First-principles data

WGe [No. 198] (-4.5% [111] uniaxial strain) was studied in LDA+SOC, where its DOS within ~0.2 eV of EF equals 0.608 states/eV per atom.
In2Pd3Ni [No. 164] was studied in HISS, where its lowest ω_opt(Γ) (< 0 if imaginary) equals 67.88 cm⁻¹.
VTiCN [No. 99] was studied in MACE-MPA-0 (machine-learned potential), where its stiffness matrix element C44 equals 137.3 GPa, its ν_VRH equals 0.245, its longitudinal sound velocity vl (polycrystalline) equals 9.373 km s⁻¹, its polycrystalline transverse sound velocity equals 5.450 km s⁻¹ and its Debye temperature from elastic constants equals 853.5 K.
Measurements on WC (P-6m2) find a volume of 10.32 Å³/atom (diffraction). Within optPBE-vdW, hexagonal WC [No. 187] is found to have a cell volume per atom of 10.7 Å³/atom.
Within BEEF-vdW, Al5Ag3 [No. 38] is found to have an E_f of 0.02 eV/atom.
ZnNaRb2F6 [No. 139] (at the lattice parameters of K2NaZnF6) was studied in DFT (PBEsol), where its lowest ω_opt(Γ) (< 0 if imaginary) equals 87.71 cm⁻¹.
AgZrCd [No. 194] was studied in DFT (PBEsol), where its E_f equals -0.17 eV/atom.
Ca2NI [No. 194] ((10-10) in-plane biaxial strain of +1%) was studied in hybrid DFT (HSE06), where its calculated bandgap energy equals 3.41 eV.
Within hybrid DFT (HSE06), CuRu2Hf3 [No. 123] (remark: without LO-TO splitting) is found to have a highest phonon wavenumber at q = 0 (without LO–TO splitting) of 216 cm⁻¹.
Experimentally, SiSe2 (Ibam) has b = 9.68 Å (quoted from Pearson's Handbook, on the paper's own axes). Within r2SCAN+D3(BJ), orthorhombic SiSe2 [No. 72] (remark: doubtful: two programs disagree under rev-vdW-DF2) is found to have a lattice parameter b of 9.660 angstrom.
Within hybrid DFT (HSE06), Na2SnZrSeS3 [Pm] is found to have a calculated bandgap energy of 0.33 eV.
Within PET-MAD-S 1.6 (machine-learned potential), PdV4Si5 [No. 123] (remark: doubtful: the cell is unstable against strain in DFT) is found to have a G_Hill of 34.46 GPa, a Hill-averaged Young's modulus of 96.51 GPa, a stiffness matrix element C11 of 190.0 GPa, a stiffness matrix element C12 of 177.4 GPa, a stiffness matrix element C13 of 113.6 GPa and a stiffness matrix element C33 of 264.5 GPa.
Experimentally, OsK2O2Cl4 (I4/mmm) has a volume of 23.76 Å³/atom (diffraction). Within DFT (r2SCAN), OsK2O2Cl4 [No. 139] is found to have a cell volume per atom of 23.7 Å³/atom.
Within rev-vdW-DF2, tetragonal GeP is found to have a DOS within ~0.2 eV of EF of 0.215 states/eV per atom, a ⟨vF⟩ of 14.30 10⁵ m/s and a structural energy difference relative to the P-3m1 form of 3.90 meV/atom.
TiAg3 [P63/mmc] was studied in SCAN+rVV10, where its cell volume per atom equals 16.9 Å³/atom.
Within MACE-MPA-0+D3(BJ) (machine-learned potential), ThSe2Cl2 [No. 12] is found to have a cell volume per atom of 28.7 Å³/atom.